{"compound": "Ca4Mg4Si3Ge", "space_group": "I4mm", "method": "PET-MAD-S 1.6 (machine-learned potential)", "cell volume per atom [Å^3/atom]": 23}
{"compound": "orthorhombic In2Te3", "space_group": "Fdd2", "method": "GGA-PBEsol", "cell volume per atom [Å^3/atom]": 29, "experiment": "In2Te3 (F-43m): volume 35.18 Å³/atom (diffraction)"}
{"compound": "rhombohedral La4Ti3O12", "space_group": "R-3", "system": "at 6 GPa", "method": "HSE", "cell volume per atom [Å^3/atom]": 12, "experiment": "La4Ti3O12 (R-3) at ambient pressure: volume 12.33 Å³/atom (diffraction)"}
{"compound": "Mo4Ru6CoNi", "space_group": "Cm", "system": "+0.75% uniaxial strain along [001]", "method": "r²SCAN", "cell volume per atom [Å^3/atom]": 14}
{"compound": "tetragonal Ti3Pt4Bi4", "space_group": "I-42m", "method": "r²SCAN", "cell volume per atom [Å^3/atom]": 23}
{"compound": "La2CuIrAs2O2", "space_group": "P-4m2", "system": "-4.5% biaxial strain in the (001) plane", "method": "GGA-PBEsol", "cell volume per atom [Å^3/atom]": 17}
{"compound": "Sb4TeSe3Cl4", "space_group": "P3m1", "method": "BEEF-vdW", "cell volume per atom [Å^3/atom]": 32}
{"compound": "Ru3NiGe4", "space_group": "Pm", "method": "MACE-MPA-0 (machine-learned potential)", "cell volume per atom [Å^3/atom]": 15}